Simulation summary

With rev-vdW-DF2, we obtain for rhombohedral boron nitride (at 1.5 gigapascals) (remark: without LO-TO splitting) a maximum zone-center phonon frequency (no LO-TO splitting) of 1352 cm^-1. Experiment gives BN (rhombohedral, ABC stacking, R3m) at ambient pressure a highest zone-centre phonon of 1366 cm⁻¹ (powder, Raman spectroscopy). Calculations on Sr2NbO4 (I4/mmm) (at 5 GPa) with MACE-MPA-0 (machine-learned potential) (remark: without LO-TO splitting) yield a maximum zone-center phonon frequency (no LO-TO splitting) of 616 cm^-1.